Q: What does r2SCAN give for MoW4Ta [P-3m1]?
A: The energy of formation is -0.08 eV per atom.

Q: What does MS0 give for Sn2Pd [Fm-3m]?
A: The energy of formation is -0.50 eV per atom.
In experiments on Sn2Pd (I41/acd), the formation enthalpy is -150 kJ/mol (at 300 K, by direct drop calorimetry).

Task: estimate the LDA result for double perovskite TaScBa2O6 [Fm-3m].
Answer: energy of formation -3.63 eV per atom

Task: estimate the PET-OMat-S (machine-learned potential) result for NiRuTa2 [P4/mmm].
Answer: energy of formation -0.22 eV per atom